DFT results

With DFT (r2SCAN), we obtain for the (11-20) surface of Hf4BiAsP2 (space group P-6m2) (5.6 Å film) a surface energy per unit area of 1.59 J m-2.
With hybrid DFT (HSE06), we obtain for LiGaSi2O6(0 0 1) surface (space group C2/c) (5.0-Å-thick slab) an electron affinity of 3.74 eV.
With r2SCAN+SOC, we obtain for Hf_Y (10-fold site) in Y2NiGe6 (space group Pm) (substituted fraction x = 1/8) a N(E) within ~0.4 eV of EF of 0.242 states/eV per atom.
Calculations on TiSi(1 0 0) surface (space group Cmmm) (5.4-Å-thick slab) with hybrid DFT (HSE06) yield a work function Φ of 3.94 eV.
With hybrid DFT (HSE06), we obtain for Ti4Cr3N7 (space group I4mm) (remark: not the ground state) a largest atomic spin magnetic moment of 2.493 Bohr magnetons.
With SG4, we obtain for neutral Hf_Pd (12-fold site) in Hf3Pd4 (space group R-3) (28-atom simulation cell) a N(E) within ~0.4 eV of EF of 0.766 states/eV per atom.
Calculations on Ti4Ag3 (space group I4/mmm) with hybrid DFT (HSE06) yield a N(E) within ~0.4 eV of EF of 0.377 states/eV per atom.
With DFT (LDA), we obtain for K2FeRuO6 (space group R3m) (remark: doubtful: it includes the strain energy of another functional's geometry) a formation energy from the elements of -1.75 eV per atom.
Calculations on neutral V_Sr (16-fold site) in Sr3PtPd8 (space group C2/m) (36-atom simulation cell) with hybrid DFT (HSE06) yield a N(E) within ~0.4 eV of EF of 0.502 states/eV per atom.
With hybrid DFT (HSE06), we obtain for the (100) surface of CoIn2 (space group Fddd) (3.9 Å film) a work function Φ of 4.12 eV.
With hybrid DFT (HSE06), we obtain for Si substituting for Ge in chalcopyrite CdGeP2 (space group I-42d) (1 in 10) a calculated max. energy gap near EF of 1.772 eV and a calculated energy gap between occupied and unoccupied states of 1.772 eV. When undoped CdGeP2 (chalcopyrite, I-42d) is measured, the band gap is 1.72 eV (298 K, direct).
Calculations on YTaO4 (space group I4_1/amd) with r2SCAN+rVV10 yield a calculated Eg of 5.01 eV. In experiments on YTaO4 (P2/c), the optical gap is 5.1 eV (at an unstated temperature, from absorption and luminescence, on a powder).
Calculations on KBaBi (space group P6_3/mmc) with DFT (PBEsol) yield a G_VRH of 13.13 GPa, a Hill Young's modulus EH of 32.97 GPa, a single-crystal elastic constant C11 of 41.35 GPa, a single-crystal elastic constant C12 of 21.99 GPa, a single-crystal elastic constant C13 of 8.28 GPa and a single-crystal elastic constant C33 of 43.49 GPa.
With BLYP, we obtain for TaTi2O6(0 0 1) surface (space group P4_2/mnm) (17.9-Å-thick slab) a largest atomic spin magnetic moment of 0.007 Bohr magnetons.
With DFT (r2SCAN), we obtain for TiTa2Mo3(1 1 0) surface (space group P4/mmm) (6.7-Å-thick slab) a calculated Eg of 0.00 eV.
With r2SCAN+D3(BJ)-ATM, we obtain for neutral Na_K in KNaTa2O6 (space group Amm2) (40-atom simulation cell) a calculated max. energy gap near EF of 2.808 eV and a calculated energy gap between occupied and unoccupied states of 2.808 eV.
Calculations on Ni_Rh in TaRhCo2 (space group P4/mmm) (25% Ni-doped) with WC (remark: doubtful: the average over energy may be far from the value at the Fermi level itself, and can even change the other way) yield a N(E) within ~0.4 eV of EF of 0.961 states/eV per atom.
With DFT (PBEsol), we obtain for neutral Li_i in Rb2H2SeO2Cl4 (space group Cmc2_1) (44-atom simulation cell) a net magnetic moment of the simulation cell (spin only) of 1 Bohr magnetons and a largest atomic spin magnetic moment of 0.199 Bohr magnetons.
Calculations on Fe3Co8Ni2 (space group C2/m) with PBEsol+DMFT yield a largest screened d-shell local moment in the paramagnetic phase of 1.915 Bohr magnetons and a largest instantaneous d-shell magnetic moment of 2.419 Bohr magnetons.
Calculations on Hf3Zr3CoIn2 (space group P-62m) with DFT (PBEsol) yield a N(E) within ~0.4 eV of EF of 1.036 states/eV per atom and an excess enthalpy over a mechanical mixture of P-62m Zr6CoIn2 and P-62m Hf6CoIn2 of 25.65 meV atom⁻¹.
Calculations on Si substituting for Mo in cubic perovskite BaMoO3 (space group Pm-3m) (1 in 8) with TM yield a N(E) within ~0.4 eV of EF of 0.366 states/eV per atom.
With hybrid DFT (HSE06), we obtain for Cl_Se (site 1 of 2) in Pb7S3Se2Te2 (space group P1) (substituted fraction x = 1/4) a calculated max. energy gap near EF of 0.779 eV and a calculated energy gap between occupied and unoccupied states of 0.000 eV.
Calculations on V6Mo(11-20) surface (space group R-3) (16.7-Å-thick slab) with LDA (VWN) yield a calculated Eg of 0.00 eV.
With hybrid DFT (HSE06), we obtain for Se_Te in Ba2CuTeO6 (space group I4/mmm) (substituted fraction x = 1/4) a substitution energy of 2.58 eV.
Calculations on Ga4AlBAs4Sb2 (space group Cm) with DFT (PBEsol) yield a volume of 22.7 Å³ per atom.
With vdW-DF2, we obtain for neutral Vac_Nb (site 1 of 5) in Nb14VSn (space group P4/mmm) (32-atom simulation cell) a N(E) within ~0.4 eV of EF of 1.182 states/eV per atom.
Calculations on Rh2CoSe6(1 1 0) surface (space group C2/m) (14.3-Å-thick slab) with DFT (r2SCAN) yield a surface energy per unit area of 1.14 J m-2.
Calculations on Ta4CrMo5C4N6 (space group P3m1) (near pair) with hybrid DFT (HSE06) yield a N(E) within ~0.4 eV of EF of 0.113 states/eV per atom, a near-EF spin polarization of 15.94 %, a net magnetic moment of the simulation cell (spin only) of 2.272 Bohr magnetons and a largest atomic spin magnetic moment of 2.413 Bohr magnetons.
Calculations on neutral Li_i in AmCl3 (space group P6_3/m) (24-atom simulation cell) with DFT (r2SCAN) yield a net magnetic moment of the simulation cell (spin only) of 37 Bohr magnetons and a largest atomic spin magnetic moment of 5.958 Bohr magnetons.
Calculations on rocksalt CaTe with hybrid DFT (HSE06) yield a Debye temperature derived from elastic moduli of 251.9 K.
Calculations on CsRbH2Cl4(1 0 0) surface (space group I422) (7.2-Å-thick slab) with hybrid DFT (HSE06) yield an E_vac − E_VBM of 7.87 eV.
Calculations on Zn_Si in tetragonal SiS2 (space group I-42d) (substituted fraction x = 1/8) with HSE03 yield a calculated max. energy gap near EF of 3.413 eV, a calculated energy gap between occupied and unoccupied states of 0.000 eV, a net magnetic moment of the simulation cell (spin only) of 2 Bohr magnetons and a largest atomic spin magnetic moment of 0.250 Bohr magnetons.